Computed values

Formula & Symmetry & Method & Remark & Result & experimental value \\
\hline
Ge3NiY & Cmmm, no. 65 & vdW-DF2 & - & unit-cell edge length a 4.292 Å; cell length b 22.183 Å; lattice constant c 4.247 Å & a = 4.06, b = 21.529, c = 4.063 Å (SmNiGe3-type orthorhombic, powder XRD, on the paper's own axes) \\
X2-O5SiY2 & C2/c, no. 15 & r2SCAN0 & - & electronic contribution to the dielectric constant 3.05 & electronic permittivity 3.11 (least principal value, infrared generalized ellipsometry) \\
LaAgSb2 & P4/nmm & optB88-vdW & - & cell volume per atom 26.9 Å³/atom & - \\
zircon-type NdO4V & - & AM05 & - & unit-cell edge length a 7.355 Å; lattice constant c 6.389 Å & a = 7.31, c = 6.42 Å (ZrSiO4 type) \\
monoclinic LaO4P & - & SCAN & - & cell volume per atom 12.8 Å³/atom & volume 12.66 Å³/atom (diffraction) \\
rock salt PbSe & Fm-3m, no. 225 & HSE06+D3 & - & ωTO(Γ) 57.2 cm⁻¹ & zone-centre TO phonon 44 cm⁻¹ (300 K) \\
orthorhombic Br3CsPb & Pnma, no. 62 & r2SCAN+D3 & - & incompressibility 19 GPa & bulk modulus 15.5 GPa \\
N8Si5Sr2 & Pmn2_1, no. 31 & HSE & - & calculated bandgap 4.49 eV & optical gap 4.4 eV (approximate, reflection spectrum) \\
cubic FeGe & - & r2SCAN+D4 & - & spin moment at the Fe site 1.98 μB & ordered moment 1 μB (cubic B20, for Fe, quoted from earlier work) \\
Ge3V5 & I4/mcm, no. 140 & vdW-DF-cx & - & cell volume per atom 13.4 Å³/atom & Ge3V5 (P63/mcm): volume 14.23 Å³/atom (diffraction) \\
CrF3 & R-3c, no. 167 & r2SCAN-L & - & unit-cell edge length a 4.970 Å; lattice constant c 13.254 Å & a = 4.98, c = 13.22 Å (trigonal) \\
BaH2 & Pnma & GGA-PBEsol & - & ΔHf -0.56 eV atom⁻¹ & formation enthalpy -179 kJ/mol (298 K) \\
GeIn2Na2Se6 & Cc, no. 9 & BEEF-vdW & - & unit-cell edge length a 12.986 Å; cell length b 8.342 Å; lattice constant c 13.204 Å; beta 108.70 deg & - \\
Ge2Hf3 & P4/mbm, no. 127 & GGA-PBEsol & - & cell volume per atom 18.3 Å³/atom & - \\
KAg2PS4 & I-42m & PBE0 & - & unit-cell edge length a 6.619 Å; lattice constant c 8.452 Å & a = 6.647, c = 8.169 Å (diffraction) \\
hübnerite (MnO4W) & - & RPBE & in its own antiferromagnetic order & magnetic moment 0.00 μ_B/atom & - \\